Computed values

[DFT (LDA)] CaPd4Au8 (space group C2/m), neutral Au vacancy (14-fold site), 26-atom cell: density of states within about 0.4 eV of the Fermi level = 0.425 states/eV per atom
[DFT-HSE06] Cs3RbK2Bi2 (space group P3m1), neutral V_K center (9-fold site), supercell size: 32 atoms: density of states within about 0.4 eV of the Fermi level = 0.986 states/eV per atom
[DFT-PBEsol] Pd4GeSe8 (space group R-3m), neutral H_i center, supercell size: 26 atoms: density of states within about 0.4 eV of the Fermi level = 0.417 states/eV per atom
[DFT-r2SCAN] Fe6SnSi (space group P4/mmm), Cu_Fe center (8-fold site), 1/24 substitution: density of states within about 0.4 eV of the Fermi level = 0.687 states/eV per atom, spin polarisation near the Fermi level = -44.90 %, net spin moment of the cell = 52.82 μB, largest spin moment on one atom = 2.735 μB
[DFT-HSE06] rock-salt ScSe (space group Fm-3m), Re substituting for Sc, 1 in 16: density of states within about 0.4 eV of the Fermi level = 0.419 states/eV per atom
[mBEEF] NbWSnS6, 2D sheet: density of states within about 0.4 eV of the Fermi level = 0.280 states/eV per atom
[DFT-PBEsol] Au2Ag5Zn4 (space group C2/m), Ni_Zn center (next to 7 Ag, 2 Au and 3 Zn), 1/12 substitution: density of states within about 0.4 eV of the Fermi level = 0.294 states/eV per atom
[DFT-HSE06] Zr2NiSi3 (space group Fmmm), Sc_Zr center (next to 2 Ni and 10 Si), 1/8 substitution: density of states within about 0.4 eV of the Fermi level = 0.238 states/eV per atom
[DFT-r2SCAN] Sc3Te4 (space group P-1): density of states within about 0.4 eV of the Fermi level = 0.461 states/eV per atom
[optB86b-vdW] La2Pt4Zn3Al (space group P-4m2): density of states within about 0.4 eV of the Fermi level = 0.595 states/eV per atom
[r2SCAN+SOC] TaW7 (space group P-4m2), neutral V_W center (site 1 of 3), supercell size: 32 atoms: density of states within about 0.4 eV of the Fermi level = 0.574 states/eV per atom
[DFT-r2SCAN] CaYPd8B2 (space group P-31m), neutral V_B center, supercell size: 36 atoms: density of states within about 0.4 eV of the Fermi level = 0.335 states/eV per atom
[BEEF-vdW] ZrTi3V6Ir2 (space group R3m): density of states within about 0.4 eV of the Fermi level = 0.862 states/eV per atom, energy of mixing from Zr2V3Ir and Ti2V3Ir in the R-3m structure = 5.909 meV/atom
[TM] Hf3Co2Cu2Au (space group Ama2): density of states within about 0.4 eV of the Fermi level = 0.705 states/eV per atom
[rVV10] HfTaS2Se2 (space group P3m1): density of states within about 0.4 eV of the Fermi level = 0.372 states/eV per atom
[HSEsol] trirutile WV2O6: density of states within about 0.4 eV of the Fermi level = 0.001 states/eV per atom, largest spin moment on one atom = 1.623 μB [measured: ordered moment 0.9 μB (for V, neutron powder diffraction)]
[vdW-DF] NaBa3Ru2O9 (space group P-3m1), Ca_Ba center (site 1 of 2), 1/6 substitution: density of states within about 0.4 eV of the Fermi level = 0.660 states/eV per atom
[DFT-PBEsol] InSbS2 (space group R-3m): density of states within about 0.4 eV of the Fermi level = 0.171 states/eV per atom
[DFT-HSE06] HfZr4C2N3 (space group I4mm), Ta_Zr center (site 3 of 4), 1/20 substitution: density of states within about 0.4 eV of the Fermi level = 0.223 states/eV per atom
[DFT-r2SCAN] Ag7Sn (space group Fm-3m), neutral Sn vacancy, 32-atom cell: density of states within about 0.4 eV of the Fermi level = 0.279 states/eV per atom
[DFT (LDA)] Cu2Al3 (space group P-3m1), Cd_Al center (11-fold site), 1/18 substitution: density of states within about 0.4 eV of the Fermi level = 0.272 states/eV per atom
[DFT-r2SCAN] SrAl6 (space group P4/mmm): density of states within about 0.4 eV of the Fermi level = 0.284 states/eV per atom
[DFT-HSE06] YScAsSe (space group R3m), neutral V_Y center, supercell size: 52 atoms: density of states within about 0.4 eV of the Fermi level = 0.356 states/eV per atom
[vdW-DF] V2GaC (space group P63/mmc), Nb substituting for Ga, 1 in 8: density of states within about 0.4 eV of the Fermi level = 0.578 states/eV per atom
[vdW-DF-cx] NbW3S3Se5 (space group Cm): density of states within about 0.4 eV of the Fermi level = 0.314 states/eV per atom
[optB86b-vdW] Ca3Mg2NbO6 (space group C2): density of states within about 0.4 eV of the Fermi level = 0.448 states/eV per atom
[DFT-r2SCAN] Ba6PN2 (space group P-1), neutral O interstitial, 36-atom cell: density of states within about 0.4 eV of the Fermi level = 0.402 states/eV per atom
[DFT (LDA)] Sc5C (space group R-3m), O_C center, 1/4 substitution: density of states within about 0.4 eV of the Fermi level = 1.332 states/eV per atom
[BLYP] Mn3Pt12Ga (space group P4/mmm): density of states within about 0.4 eV of the Fermi level = 0.748 states/eV per atom, spin polarisation near the Fermi level = 27.49 %, largest spin moment on one atom = 3.628 μB
[DFT-PBEsol] K2HfTaO6 (space group Fm-3m), Cs substituting for K, 1 in 8: density of states within about 0.4 eV of the Fermi level = 0.538 states/eV per atom
[DFT-r2SCAN] TiV5 (space group C2/m), Hf_Ti center, 1/4 substitution: density of states within about 0.4 eV of the Fermi level = 1.501 states/eV per atom
[DFT-PBEsol] TiCu9In2 (space group C2/m), neutral Ti_In center, supercell size: 36 atoms: density of states within about 0.4 eV of the Fermi level = 0.585 states/eV per atom